Cd₄Hg₂Se₂Te₃S (space group C2) was studied in SevenNet-0+D3(BJ) (machine-learned potential), where its E_f equals -0.3 eV/atom.
the tin silicide SnSi₂ (space group I4₁/amd) was studied in GGA-PBEsol, where its E_f equals 0.1 eV/atom.
CuAgSe4O10 (space group P-1) was studied in r2SCAN+D3(BJ), where its E_f equals -0.7 eV/atom.
Within r2SCAN+rVV10, NbW3Se7Te (space group P3m1) (remark: doubtful: it includes the strain energy of another functional's geometry) is found to have an E_f of -0.6 eV/atom.
Within PET-OMat-S (machine-learned potential), Ge₃Si₂C (space group P3m1) is found to have an E_f of 0.3 eV/atom.
MgZnSeS (space group Cc) was studied in PBEsol+D3, where its E_f equals -1.1 eV/atom.
the yttrium sulfide Y₂S (space group P4/nmm) was studied in LAK, where its E_f equals -1.5 eV/atom.
the calcium lanthanum aluminum nitride Ca₂LaAlN (space group P4/mmm) was studied in MS0, where its E_f equals -0.7 eV/atom.
Pt3Al (space group P-6m2) was studied in r2SCAN-L, where its E_f equals -0.5 eV/atom. When Pt3Al (P4/mbm) is measured, the formation enthalpy is -280 kJ/mol (quoted from the de Boer 1988 and Pretorius 1991 compilations).
the barium tin sulfide BaSnS₃ (space group R3̄c) was studied in SevenNet-0 (machine-learned potential), where its E_f equals -1.1 eV/atom.
Within TM, ideal beta-cristobalite gallium orthophosphate is found to have an E_f of -2.0 eV/atom. Experiment gives GaPO4 (trigonal, P3121) a formation enthalpy of -1413 kJ/mol, or -2.441 eV/atom.
Within rMS-RPBEl, the Hf-Ir-In compound HfIr₂In (space group P4/mmm) is found to have an E_f of -0.6 eV/atom.